r2SCAN run on K2Hf3Se6 (space group C2/m) finished: calculated bandgap energy = 0.00 eV
G0W0 with spin-orbit coupling run on Cd2 Hg2 Te5 Zn1 (space group I-4m2, no. 119) finished: calculated bandgap energy = 0.64 eV
HSE06 run on SrSeO4 (space group I41/a) finished: calculated bandgap energy = 5.87 eV
HSE06 run on AgVTeO6 (space group P-31c) finished: calculated bandgap energy = 1.10 eV
HSE06 run on Ag2 Hg1 Se3 Sn1 Te1 (space group P1, no. 1) finished: calculated bandgap energy = 0.79 eV
evGW0 run on Ag2 Ga1 In1 S4 (space group I-4, no. 82) finished: calculated bandgap energy = 2.05 eV
HSE06 run on Cd1 Hg2 S2 Se1 (space group Cmc21, no. 36) finished: calculated bandgap energy = 0.83 eV
HSE06 run on CdZn4Se5 (space group I-4) finished: calculated bandgap energy = 2.23 eV; vs observed: Cd0.2Zn0.8Se (alloy, zincblende, F-43m): band gap = 2.37 eV (film, 300 K, spectroscopic ellipsometry)
HSE06 run on Mo1 O4 Sc1 (space group P-1, no. 2) finished: calculated bandgap energy = 1.91 eV
HSE06 run on Pd3 Ta3 Te14 (space group P21/m, no. 11) finished: calculated bandgap energy = 0.00 eV; vs observed: band gap = 0 eV (monoclinic layered, PdTe2 chains, metallic, no gap)
r2SCAN run on perovskite-type DyRh3B (remark: 4f levels left out) finished: calculated bandgap energy = 0.00 eV
an optimally tuned hybrid with spin-orbit coupling run on Al1 Cu1 S4 Zn2 (space group I-42m, no. 121) finished: calculated bandgap energy = 3.54 eV
HSE06 run on Sr9Sn3N2 (space group P-3m1) finished: calculated bandgap energy = 0.00 eV
HSE06 run on As1 Ge2 Hg2 P3 (space group C2, no. 5) finished: calculated bandgap energy = 0.48 eV
r²SCANh run on O47 Sn8 Te1 Ti16 (space group Cm, no. 8) finished: calculated bandgap energy = 1.42 eV
DD-r²SCANH with spin-orbit coupling run on monoclinic RbTaO3 (space group C2/m) finished: calculated bandgap energy = 6.57 eV
HSE06+D3 run on Na2 Pb3 S4 (space group C2/m, no. 12) finished: calculated bandgap energy = 1.93 eV
HSE06 run on Ba1 Na2 Si4 (space group Ima2, no. 46) finished: calculated bandgap energy = 1.52 eV
evGW0 run on orthorhombic MgGeN2 finished: calculated bandgap energy = 4.87 eV; vs observed: MgGeN2 (Pna21): band gap = 4.28 eV (film, optical transmittance)
HSE06 run on Hg7 Nb1 Te16 Tl16 (space group P1, no. 1) finished: calculated bandgap energy = 0.88 eV
r²SCANh run on Bi1 I10 La1 O30 Rb4 (space group C2, no. 5) finished: calculated bandgap energy = 4.41 eV
HSE06 run on La2 O5 Zn2 (space group Pnma, no. 62) finished: calculated bandgap energy = 3.54 eV
r²SCANh run on NaZnAs (space group P4/nmm) finished: calculated bandgap energy = 1.44 eV
G0W0 with spin-orbit coupling run on LiAg7Al8S16 (space group I-4) finished: calculated bandgap energy = 3.62 eV